First-principles data

With DFT-PBEsol, we obtain for GaInTe$_2$ (space group I222, orthorhombic) a volume of 28.5 Å³/atom.
Calculations on Ir$_2$ScY$_4$Mg (space group R$\bar{3}$m, rhombohedral) with SevenNet-l3i5 (machine-learned potential) yield a volume of 22.7 Å³/atom.
With PET-OMat-S (machine-learned potential), we obtain for NbTiHf$_2$N$_4$ (space group Pmmm, orthorhombic) (under biaxial strain of +1% in the (100) plane) a volume of 11.2 Å³/atom.
With PBE+D3(BJ), we obtain for WNbS$_2$Se$_2$ (space group P3m1, trigonal) a volume of 19.2 Å³/atom.
Calculations on Cd$_3$Mg$_3$Sb$_4$ (space group P$\bar{4}$2m, tetragonal) (1.5 GPa) with DFT-PBEsol yield a volume of 28.2 Å³/atom.
With PBE+U, we obtain for ZnCrFeO4 (space group Imma) a volume of 11.0 Å³/atom.
With GFN1-xTB (tight binding), we obtain for W$_3$NbS$_8$ (space group Pmm2, orthorhombic) (uniaxially strained by -2.4% along [001]) a volume of 16.6 Å³/atom.
With DFT-PBEsol, we obtain for SnHfO$_4$ (space group Cmmm, orthorhombic) (8 GPa) a volume of 11.9 Å³/atom.
Calculations on alpha-magnesium orthosilicate (uniaxially strained by +1.5% along [100]) with PET-MAD-S 1.6 (machine-learned potential) yield a volume of 10.4 Å³/atom. In the lab, unstrained Mg2SiO4 (Pnma) shows a volume of 10.37 Å³/atom (295 K, diffraction).
With EAM (force field), we obtain for CoAl (cobalt aluminide) (space group Pmm2, orthorhombic) (uniaxially strained by -1.5% along [001]) (remark: doubtful: it relaxed to a cell whose proportions differ from the given one's by over 8%) a volume of 11.9 Å³/atom.
With DFT-PBEsol, we obtain for Co$_7$Fe (space group P4/mmm, tetragonal) (uniaxially strained by -0.5% along [100]) a volume of 10.5 Å³/atom.
Calculations on Ga$_3$In$_2$N$_5$ (space group C2, monoclinic) (uniaxially strained by -3% along [010]) with PET-MAD-S 1.6+D3(BJ) (machine-learned potential) yield a volume of 12.7 Å³/atom.
With DFT-PBEsol, we obtain for Ru$_4$Mo (space group P$\bar{6}$m2, hexagonal) (under biaxial strain of -1% in the (0001) plane) a volume of 13.5 Å³/atom.
With DFT (LDA), we obtain for Ga4PAsSb2 (space group P3m1) a volume of 24.6 Å³/atom.
Calculations on TiO$_2$ (titania) (space group P3$_1$21, trigonal) with DFT-PBEsol yield a volume of 19.7 Å³/atom. In experiments on TiO2 (P42/mnm), the volume is 10.41 Å³/atom (diffraction).
Calculations on 2H-SiC (space group P63mc) with DFT-PBE yield a volume of 10.5 Å³/atom. As measured, it has a volume of 10.34 Å³/atom (diffraction).
With PBE+U, we obtain for CrTlCsO$_3$ (space group Cmcm, orthorhombic) a volume of 20.6 Å³/atom.
With PET-OMAD-S (machine-learned potential), we obtain for BiSb (space group R3m) a volume of 32.2 Å³/atom.
With DFT-PBEsol, we obtain for FeW$_3$ (space group R$\bar{3}$m, rhombohedral) a volume of 14.7 Å³/atom.
Calculations on C15 Laves phase Pd$_2$Ba (space group Fd$\bar{3}$m, cubic) (under biaxial strain of +2.4% in the (001) plane) with DFT (r2SCAN) yield a volume of 21.8 Å³/atom.
With EAM (force field), we obtain for PtCo$_4$Fe$_3$ (space group I4/mmm, tetragonal) (remark: doubtful: it relaxed to a cell whose proportions differ from the given one's by over 8%) a volume of 11.4 Å³/atom.
With r²SCAN+rVV10, we obtain for In$_4$P$_2$AsSb (space group Pmm2, orthorhombic) a volume of 28.3 Å³/atom.
With optB88-vdW, we obtain for 1T-titanium diselenide a volume of 22.9 Å³/atom. As measured, it has a volume of 21.80 Å³/atom (diffraction).
Calculations on In4Se3S (space group P3m1) (+2% biaxial strain in the (0001) plane) with SevenNet-0+D3(BJ) (machine-learned potential) yield a volume of 29.7 Å³/atom.